Formula  Space group  Functional  Magnetic moment per atom [Bohr magnetons per atom]  measured
Mn5B2Si  I4/mcm  WC  0.96  saturation moment per atom = 0.7664 μB (polycrystal, 5 K, SQUID magnetometry)